Experimentally, WCl6 (R-3) has a volume of 25.50 Å³/atom (diffraction). According to BEEF-vdW, trigonal tungsten(VI) chloride (WCl$_{6}$) (#162) has a volume of 30.1 Å3/atom.
At the MACE-MPA-0 (machine-learned potential) level, cubic TiNi$_{4}$Au (#216) (at a pressure of 7.5 GPa) shows a volume of 12.3 Å3/atom.
According to DFT (LDA), monoclinic NaGaAs (#12) has a volume of 20.9 Å3/atom.
At the DFT (LDA) level, tetragonal Sr$_{2}$OTe (#129) shows a volume of 25.5 Å3/atom.